{"formula": "NaScSnN₂", "sg": "P6₃mc", "xc": "r2SCAN+rVV10", "ΔHf [eV/atom]": -0.86}
{"formula": "Li₂AuSc₂O₄Cl (0001)", "sg": "R3̄m", "xc": "DFT (r2SCAN)", "valence band maximum below the vacuum level [eV]": 7.29}
{"formula": "CdBe3Te4", "sg": "I-42m", "xc": "r2SCAN+rVV10", "ΔHf [eV/atom]": -0.44}
{"formula": "Ba₂LaN₂", "sg": "R3̄m", "xc": "r2SCAN+rVV10", "volumetric mass density [g/cc]": 5.39, "E_compound − E_competing phases [meV/atom]": 19, "crystal binding energy relative to isolated atoms [eV/atom]": 4.66, "total density of states (TDOS) at EF [per eV per atom]": 0.43}
{"formula": "Y3BiO6", "sg": "R-3", "xc": "r2SCAN+rVV10", "mean atomic volume [Å3/atom]": 15.4}
{"formula": "Sr2YCu3O6", "sg": "P4/mmm", "xc": "DFT (r2SCAN)", "shear modulus [GPa]": 49, "modulus of elasticity in tension [GPa]": 130}
{"formula": "LiIn₄Al₃As₆Te₂", "sg": "P4̄m2", "case": "neutral vacant Te site (Va_Te), Te-rich chemical potentials", "xc": "r2SCAN+rVV10", "formation energy E_f [eV]": 1.60}
{"formula": "willemite (zinc orthosilicate)", "xc": "DFT (r2SCAN)", "mean atomic volume [Å3/atom]": 12.4, "measured": "volume 12.42 Å³/atom (diffraction)"}
{"formula": "LiMgPt₂", "sg": "Fm3̄m", "xc": "DFT (r2SCAN)", "mean atomic volume [Å3/atom]": 14.1}
{"formula": "Tl₂SbF₇", "sg": "P1̄", "xc": "DFT (r2SCAN)", "shear modulus [GPa]": 6, "modulus of elasticity in tension [GPa]": 15}
{"formula": "Ba₃Y₂Zr₂Si₁₆N₂₈", "sg": "Cmm2", "xc": "DFT (r2SCAN)", "shear modulus [GPa]": 122, "modulus of elasticity in tension [GPa]": 304}
{"formula": "Y6Ni23", "sg": "R3m", "case": "interstitial H", "xc": "DFT (r2SCAN)", "H binding energy (one added atom) [eV]": 0.42, "change in cell volume induced by one extra hydrogen atom [Å^3]": 1.5}
{"formula": "Na8SnO6", "sg": "R-3", "xc": "G0W0 with spin-orbit coupling", "calculated bandgap energy [eV]": 4.48}
{"formula": "Ge₃Ta₄O₁₆", "sg": "I4̄3m", "xc": "hybrid DFT (HSE06)", "mean atomic volume [Å3/atom]": 12.4}
{"formula": "LaSc(BO₃)₂", "sg": "P2₁/m", "xc": "hybrid DFT (HSE06)", "calculated bandgap energy [eV]": 6.00}
{"formula": "iron diantimonide", "sg": "Pnnm", "xc": "DFT (r2SCAN)", "volumetric mass density [g/cc]": 7.85, "crystal binding energy relative to isolated atoms [eV/atom]": 3.16, "total density of states (TDOS) at EF [per eV per atom]": 0.39, "measured": "density 8.27 g/cm³ (marcasite, from X-ray cell)"}
{"formula": "BiIn2O2F5", "sg": "Pnma", "xc": "r2SCAN+rVV10", "volumetric mass density [g/cc]": 7.27, "E_compound − E_competing phases [meV/atom]": 52, "crystal binding energy relative to isolated atoms [eV/atom]": 4.23}
{"formula": "weberite-type Y₃TaO₇", "sg": "C222₁", "case": "H at an interstitial site (Hᵢ)", "xc": "r2SCAN, against HSE06's band edges", "depth of the donor charge transition level from the CBM [eV]": 1.89, "acceptor transition level relative to the valence band maximum [eV]": 3.25, "deepest defect level measured from the nearest band edge [eV]": 1.89, "E_f(H_i⁺) at the VBM referenced to H₂(g) [eV]": -1.88}
{"formula": "Ca₅Ga₆O₁₄", "sg": "Cm", "xc": "DFT (r2SCAN)", "shear modulus [GPa]": 42, "modulus of elasticity in tension [GPa]": 110}
{"formula": "MnIn(PO₄)₂", "sg": "P1̄", "xc": "r2SCAN+U", "remark": "the magnetic order is undecided", "net magnetization [μ_B/atom]": 0.33}
{"formula": "ordered Ga₀.₅Al₁.₅O₃ (100)", "sg": "P2₁/m", "xc": "the study of adsorption in HSE06+D4 (starting from r2SCAN's structures)", "energy change on fluorine adsorption using the HSE06 hybrid functional with Grimme's D4 dispersion [eV]": 2.79}
{"formula": "Na₉Al₃Sb₂As₄", "sg": "Ibam", "xc": "r2SCAN+rVV10", "net magnetization [μ_B/atom]": 0.00}
{"formula": "thallous tungstate", "sg": "P1̄", "xc": "r2SCAN+rVV10", "volumetric mass density [g/cc]": 9.34, "E_compound − E_competing phases [meV/atom]": -20, "crystal binding energy relative to isolated atoms [eV/atom]": 5.25, "measured": "Tl2WO4 (hexagonal): density 7.854 g/cm³"}
{"formula": "manganese diboride (210)", "sg": "Pnma", "xc": "DFT (r2SCAN)", "E_surf [J/m²]": 2.29}